DFT results

At the vdW-DF level, SeF6 in Im-3m (at 6 GPa) shows a cell volume per atom of 14 Å³/atom. According to PBEsol, Ga$_{2}$AlNAs$_{2}$ in P3m1, #156 has a cell volume per atom of 19 Å³/atom. According to BEEF-vdW, Sc4InGaN2 in P-6m2 has a cell volume per atom of 17 Å³/atom. At the HSE06 level, SnAu in Pm$\bar{3}$m, #221 shows a cell volume per atom of 22 Å³/atom. Measurements on SnAu (P63/mmc) find a volume of 22.35 Å³/atom (diffraction). At the PBEsol level, CuHg$_{2}$InS$_{4}$ in Cm, #8 shows a cell volume per atom of 23 Å³/atom. According to PBEsol, Ti$_{2}$VCr$_{2}$N$_{5}$ in R3m, #160 has a cell volume per atom of 9 Å³/atom. According to PBEsol, TaRu$_{8}$ in I4/mmm, #139 (+1% [001] uniaxial strain) has a cell volume per atom of 14 Å³/atom. At the CHGNet 0.3.0 (machine-learned potential) level, Ag$_{3}$CuRu$_{2}$ in Amm2, #38 (-0.75% (001) biaxial strain) shows a cell volume per atom of 16 Å³/atom.